{"formula": "Sr3SiSe", "sg": "P3m1", "xc": "MACE-MPA-0 (machine-learned potential)", "heat of formation [eV/atom]": -0.76}
{"formula": "w-BN", "xc": "DFT (LDA)", "volume per atom [Å^3/atom]": 5.8, "experiment": "BN (F-43m): volume 5.91 Å³/atom (diffraction)"}
{"formula": "Nb2LaKO6", "sg": "P4/mmm", "case": "+1.8% shear strain between [001] and [100]", "xc": "r2SCAN+SOC", "DOS within ~0.2 eV of EF [states/eV per atom]": 0.287}
{"formula": "RhCdGe3", "sg": "I4mm", "xc": "DFT-PBEsol", "volume per atom [Å^3/atom]": 18.2}
{"formula": "GaAlNP", "sg": "P3m1", "case": "+1.6% biaxial strain in the (0001) plane", "xc": "DFT-PBE", "(0001) out-of-plane strain [%]": -0.702}
{"formula": "SnZnGe2O4", "sg": "I4mm", "xc": "DFT (LDA)", "electron effective mass m* [m_0]": 0.64}
{"formula": "Al4P3As", "sg": "Amm2", "xc": "DFT (LDA)", "remark": "without LO-TO splitting", "highest-frequency Γ mode without LO–TO splitting [cm⁻¹]": 431}
{"formula": "Ta2ScLuO8", "sg": "P2", "xc": "DFT-PBE", "remark": "doubtful: it includes the strain energy of another functional's geometry", "heat of formation [eV/atom]": -3.23}
{"formula": "SiGe", "sg": "Pmma", "case": "+2.4% biaxial strain in the (100) plane", "xc": "DFT-PBEsol", "remark": "without LO-TO splitting", "highest-frequency Γ mode without LO–TO splitting [cm⁻¹]": 466, "experiment": "Si0.5Ge0.5 (diamond-type random alloy, Fd-3m): highest zone-centre phonon 490 cm⁻¹ (film, 300 K, Raman scattering)"}
{"formula": "HfSc4GeSi2O14", "sg": "Cm", "case": "on the lattice of In4HfGeSi2O14", "xc": "DFT-HSE06", "computed minimum direct energy gap [eV]": 6.157}
{"formula": "NbLaBa2O6", "sg": "C2/m", "case": "-1.5% uniaxial strain along [001]", "xc": "DFT-PBE", "volume per atom [Å^3/atom]": 16.4, "experiment": "unstrained NbLaBa2O6 (C2/m): volume 15.61 Å³/atom (300 K, diffraction)"}
{"formula": "trigonal Se", "sg": "P3_221", "xc": "PBE+D3(BJ)", "remark": "doubtful: it relaxed to a cell whose proportions differ from the given one's by over 8%", "electron effective mass m* [m_0]": 0.10}
{"formula": "ordered AlP0.5As0.5", "sg": "P3m1", "case": "-2% biaxial strain in the (0001) plane", "xc": "HSE06@PBE", "computed energy band gap [eV]": 1.76}
{"formula": "PtRu2", "sg": "P-62m", "xc": "vdW-DF", "DOS within ~0.2 eV of EF [states/eV per atom]": 1.158}
{"formula": "MoSe2", "case": "2D sheet", "xc": "DFT-PBE", "cell parameter a [angstrom]": 3.317, "⟨dNN⟩ [angstrom]": 2.541, "thickness t measured between outermost atomic centres [angstrom]": 3.339, "shortest Se–neighbor distance in the first coordination shell [angstrom]": 2.541, "distance from Se to its farthest first-shell neighbor [angstrom]": 2.541}
{"formula": "CuBa2B6O12", "sg": "R-3", "xc": "DFT-PBEsol", "heat of formation [eV/atom]": -2.45}
{"formula": "VTiSi4", "sg": "F222", "case": "-1% biaxial strain in the (100) plane", "xc": "DFT-PBEsol", "volume per atom [Å^3/atom]": 12.9}
{"formula": "Mg2InGaAl2O8", "sg": "Pm", "xc": "PBE0@PBE", "computed energy band gap [eV]": 4.94}
{"formula": "GaScO3", "sg": "Pnma", "case": "-0.75% uniaxial strain along [001]", "xc": "DFT-PBE", "computed minimum direct energy gap [eV]": 4.136}
{"formula": "GdCoGe", "sg": "Pnma", "xc": "PBE+U", "maximum site-projected spin moment [μB]": 6.940}
{"formula": "YSc2AlN4", "sg": "Cm", "xc": "PET-OMAD-S (machine-learned potential)", "lowest zone-center optical phonon frequency (negative if imaginary) [cm⁻¹]": 180.3}
{"formula": "WC-type HfN", "xc": "DFT-PBEsol", "mass per unit volume [g/cm3]": 13.73, "⟨dNN⟩ [angstrom]": 2.277, "cell parameter a [angstrom]": 3.058, "cell length c [angstrom]": 2.874, "minimum nearest-neighbour distance for Hf [angstrom]": 2.277, "experiment": "HfN (Fm-3m): density 13840 kg/m³"}
{"formula": "PbMgO3", "sg": "R3c", "case": "at 5 GPa", "xc": "HSE06@PBE", "computed minimum direct energy gap [eV]": 2.225}
{"formula": "LiCuCo2O4", "sg": "C2/m", "xc": "DFT-PBEsol", "electron effective mass m* [m_0]": 0.66}